{"formula": "Tb2CdO2Cl4", "sg": "P-3m1, trigonal", "xc": "r2SCAN+rVV10", "density [g/cm³]": 5.28, "energy above competing phases [meV/atom]": 17}
{"formula": "K2NaScF6", "sg": "I4/m, tetragonal", "xc": "r2SCAN", "density [g/cm³]": 2.89, "energy above competing phases [meV/atom]": -31, "cohesive energy [eV/atom]": 4.79}
{"formula": "NiSi3P4", "sg": "I-42m, tetragonal", "xc": "r2SCAN", "density [g/cm³]": 3.20, "energy above competing phases [meV/atom]": -14, "cohesive energy [eV/atom]": 4.32}
{"formula": "LiTi3N4", "sg": "C2/m, monoclinic", "xc": "r2SCAN", "density [g/cm³]": 4.62, "cohesive energy [eV/atom]": 6.08, "states at Fermi level [per eV per atom]": 0.20}
{"formula": "LaZrTaO6", "sg": "P321, trigonal", "xc": "PBEsol", "magnetic moment [μB per atom]": 0.0}
{"formula": "Sc3AlN", "sg": "Pm-3m, cubic", "xc": "r2SCAN", "phonon-limited resistivity at 300 K [μΩ cm]": 23, "lab value": "Sc3AlN (Pm-3m): resistivity 41.2 μΩ cm (single crystal, film, 295 K)"}
{"formula": "LiHoCu2Cl6", "sg": "Pmn2_1, orthorhombic", "xc": "r2SCAN, for one domain at 0 K", "size of the longitudinal piezoelectric coefficient d along c [pC/N]": 4.4}
{"formula": "Li2VP2", "sg": "P-3m1, trigonal", "xc": "r2SCAN", "density [g/cm³]": 2.85, "energy above competing phases [meV/atom]": 187, "cohesive energy [eV/atom]": 3.54, "states at Fermi level [per eV per atom]": 0.41}
{"formula": "Tl2Ba2Si2O7", "sg": "R-3m, rhombohedral", "xc": "r2SCAN", "magnetic moment [μB per atom]": 0.0}
{"formula": "ordered Li2BeGe0.5Si0.5", "sg": "P-6m2, hexagonal", "xc": "anisotropic Eliashberg theory in r2SCAN", "superconducting temperature by anisotropic Eliashberg theory in r2SCAN [K]": 0.0}
{"formula": "ordered Cd0.5Zn0.5Se2C2N2", "sg": "I-4, tetragonal", "xc": "r2SCAN", "electronic permittivity": 3.41, "lowest optical vibration at Γ [cm⁻¹]": 42, "highest vibration at Γ, with the longitudinal shift [cm⁻¹]": 2212}
{"formula": "Bi2WSiO8", "sg": "I-4, tetragonal", "xc": "r2SCAN", "density [g/cm³]": 8.33, "energy above competing phases [meV/atom]": 84, "cohesive energy [eV/atom]": 5.38}
{"formula": "Ag3BiI6", "sg": "P312, trigonal", "xc": "HSE06", "calculated band gap [eV]": 2.8}
{"formula": "Nb2CS MAX phase", "xc": "PBEsol", "phonon-limited resistivity at 300 K along the best direction [μΩ cm]": 21.27, "ratio of the highest to the lowest resistivity by direction": 3.01, "phonon-limited resistivity at 77 K by Ziman's formula [μΩ cm]": 3.40, "rise of the phonon-limited resistivity with temperature at 300 K [% per K]": 0.40, "Drude lifetime of the electrons at 300 K [fs]": 6.8, "plasma energy in PBEsol [eV]": 5.12}
{"formula": "Sr3In2P4", "sg": "Pnnm, orthorhombic", "xc": "r2SCAN", "electronic permittivity": 8.41, "lowest optical vibration at Γ [cm⁻¹]": 41, "highest vibration at Γ, with the longitudinal shift [cm⁻¹]": 327, "mean frequency of the polar vibrations [cm⁻¹]": 138}
{"formula": "Li2ZnSe2", "sg": "P2/m", "xc": "r2SCAN, of the electrons alone", "birefringence": 0.084, "refractive index": 2.320}
{"formula": "Sc3Sb2S", "sg": "P-3m1, trigonal", "xc": "r2SCAN", "resistivity at 300 K of a square wire 8 nm wide in r2SCAN [μΩ cm]": 55.9}
{"formula": "Mn2As2O7", "sg": "C2/m", "xc": "r2SCAN+rVV10", "density [g/cm³]": 4.50, "energy above competing phases [meV/atom]": 44, "cohesive energy [eV/atom]": 4.68}
{"formula": "URe3C", "sg": "Pm-3m, cubic", "case": "(111) surface plane", "xc": "r2SCAN", "work function [eV]": 4.8}
{"formula": "ZrRuBi", "sg": "F-43m, cubic", "xc": "r2SCAN+rVV10", "magnetic moment [μB per atom]": 0.0}
{"formula": "stannite-type CuMn2InSe4", "xc": "r2SCAN", "largest atomic moment [μB]": 4.23, "magnetisation [T]": 0.00, "lead of parallel spins over the best other order [meV per magnetic atom]": -83}
{"formula": "KCu4As", "sg": "Cmcm", "xc": "r2SCAN+rVV10", "formation energy [eV per atom]": -0.1}
{"formula": "Ba2AgBi", "sg": "Fm-3m", "xc": "r2SCAN", "formation energy [eV per atom]": -0.8}
{"formula": "RbKCdSiS4", "sg": "I-4, tetragonal", "xc": "r2SCAN", "formation energy [eV per atom]": -1.2}